{"compound": "cubic lanthanum ferrite", "method": "r2SCAN", "net magnetic moment μ [μB per atom]": 0.84, "experiment": "LaFeO3 (orthorhombic perovskite, Pnma): saturation moment per atom = 0.0088 μB (single crystal, in a saturating field, weak ferromagnetic moment of canted antiferromagnet, bulk)"}
{"compound": "ErVO4", "space_group": "I41/a", "method": "PBEsol", "net magnetic moment μ [μB per atom]": 0.50}
{"compound": "CaAgZnSi2", "space_group": "I-4m2", "system": "+3% biaxial strain in the (001) plane, other dimensions held", "method": "HSEsol", "density of states within about 0.2 eV of the Fermi energy [states/eV per atom]": 0.162, "elastic strain energy [meV per atom]": 17.78, "mean in-plane normal stress in the tension-positive convention [GPa]": 4.851}
{"compound": "orthorhombic ZrClBr2", "space_group": "Ama2", "method": "HSE06+D3(BJ)", "formation energy [eV atom⁻¹]": -1.83}
{"compound": "tetragonal HgCdC4N4S4", "space_group": "I-4", "system": "+3% strain along [100], no Poisson relaxation", "method": "LDA", "elastic strain energy [meV per atom]": 1.566, "σ_uniaxial (tensile > 0) [GPa]": 0.866}
{"compound": "tetragonal Hf8Rh2AgAu", "space_group": "I4/mmm", "system": "-3% (110) biaxial strain, out-of-plane dimension fixed", "method": "HSE06", "calculated band gap [eV]": 0.00}
{"compound": "orthorhombic MnFeInGa", "space_group": "Pmmm", "method": "MS-PBEl", "calculated band gap [eV]": 0.00}
{"compound": "monoclinic ReMo2S4SeTe", "space_group": "Cm", "method": "vdW-DF", "remark": "doubtful: it includes the strain energy of another functional's geometry", "formation energy [eV atom⁻¹]": -0.57}
{"compound": "Ta2AlC", "space_group": "R3m", "system": "on the lattice of V2AlC", "method": "r2SCAN", "nearest-neighbor distance averaged over all atoms [Å]": 2.217, "average Ta-site bond length (3 nearest neighbors) [Å]": 2.082}
{"compound": "trigonal MnSeF", "space_group": "P3m1", "system": "shear strain of +2.25% between the [11-20] and [1-100] directions", "method": "MS-PBEl", "density of states within about 0.2 eV of the Fermi energy [states/eV per atom]": 0.323, "average Fermi velocity [10⁵ m/s]": 3.191, "spin polarization near EF [%]": 100, "highest spin magnetic moment among all atomic sites [μB]": 4.110}
{"compound": "trigonal CaSn2", "space_group": "P-3m1", "method": "SOGGA", "cell volume per atom [Å3/atom]": 29.0}
{"compound": "tetragonal V5RhZn2", "space_group": "P-4m2", "method": "r2SCAN+SOC", "cell volume per atom [Å3/atom]": 13.2}
{"compound": "4H-tin disulfide", "method": "evGW0@r2SCAN", "calculated band gap [eV]": 2.41, "experiment": "band gap = 2.22 eV (4-layer polytype, optical absorption)"}
{"compound": "triclinic TlIn3H4O4", "space_group": "P1", "method": "MACE-MPA-0+D3(BJ) (machine-learned potential)", "modulus of rigidity (Hill average) [GPa]": 11.06, "Young's modulus (Voigt–Reuss–Hill average) [GPa]": 29.82, "Poisson's ratio (Voigt–Reuss–Hill average)": 0.348}
{"compound": "rhombohedral Sr2SCl2", "space_group": "R-3m", "method": "vdW-DF3-opt2", "cell volume per atom [Å3/atom]": 29.3}
{"compound": "hexagonal Sc4InC2S", "space_group": "P-6m2", "method": "HSE06", "density of states within about 0.2 eV of the Fermi energy [states/eV per atom]": 0.124}
{"compound": "orthorhombic IrNi5", "space_group": "Cmmm", "system": "-0.75% (010) biaxial strain", "method": "r2SCAN", "d_max from Ni to its first coordination shell [Å]": 2.551, "strain along the (010) plane normal [%]": 0.883}
{"compound": "CsLiMgTe2", "space_group": "I-4m2", "method": "LDA", "hole conductivity effective mass (directional harmonic mean) [m_0]": 1.041}
{"compound": "Sr2CaBN3", "space_group": "P4/mmm", "method": "PBEsol", "conduction-band effective mass [m_0]": 0.29}
{"compound": "orthorhombic RuB2 (ruthenium diboride)", "space_group": "Pmmn", "system": "shear strain of +0.75% between the [001] and [100] directions", "method": "r2SCAN", "lowest ω_opt(Γ) (< 0 if imaginary) [cm⁻¹]": 138.8}
{"compound": "orthorhombic Ta3NbCo2", "space_group": "Fmm2", "method": "HSE06", "Debye temperature from elastic constants [K]": 291.8}
{"compound": "tetragonal In2Al3N5", "space_group": "I-4m2", "method": "PET-OMat-S+D3(BJ) (machine-learned potential)", "lowest ω_opt(Γ) (< 0 if imaginary) [cm⁻¹]": 86.45}
{"compound": "monoclinic VW2CN2", "space_group": "C2", "method": "PBEsol", "remark": "without LO-TO splitting", "highest optical phonon frequency at Γ [cm⁻¹]": 731}
{"compound": "B2 LiPd", "system": "+3% (111) biaxial strain, out-of-plane dimension fixed", "method": "r2SCAN", "nearest-neighbor distance averaged over all atoms [Å]": 2.563, "shortest Pd–neighbor distance in the first coordination shell [Å]": 2.563, "d_max from Pd to its first coordination shell [Å]": 2.632}
{"compound": "trigonal GaAl3N2As2", "space_group": "P3m1", "method": "PBEsol", "density of states within about 0.2 eV of the Fermi energy [states/eV per atom]": 0.088}
{"compound": "triclinic Ta3NbAs4O4", "space_group": "P1", "method": "BLYP", "calculated band gap [eV]": 0.00}
{"compound": "rhombohedral RbIBr2 (rubidium dibromoiodide)", "space_group": "R-3m", "method": "PBEsol+D4", "Debye temperature from elastic constants [K]": 113.3}
{"compound": "hexagonal Zr4AuGaN2", "space_group": "P-6m2", "method": "r2SCAN", "cell volume per atom [Å3/atom]": 16.3}
{"compound": "Ca2MgAg", "space_group": "Cmmm", "method": "HSE06", "calculated band gap [eV]": 0.00}
{"compound": "hexagonal ZrCu5", "space_group": "P6/mmm", "method": "HSE06", "density of states within about 0.2 eV of the Fermi energy [states/eV per atom]": 0.641}
{"compound": "tetragonal ZrCo2Sb2", "space_group": "I4/mmm", "method": "MACE-MPA-0 (machine-learned potential)", "remark": "doubtful: it relaxed to a cell whose proportions differ from the given one's by over 8%", "formation energy [eV atom⁻¹]": -0.13}
{"compound": "tetragonal NiCo4", "space_group": "I4/m", "method": "BEEF-vdW", "density of states within about 0.4 eV of the Fermi energy [states/eV per atom]": 1.130, "spin polarization near EF [%]": -71.66, "highest spin magnetic moment among all atomic sites [μB]": 1.679}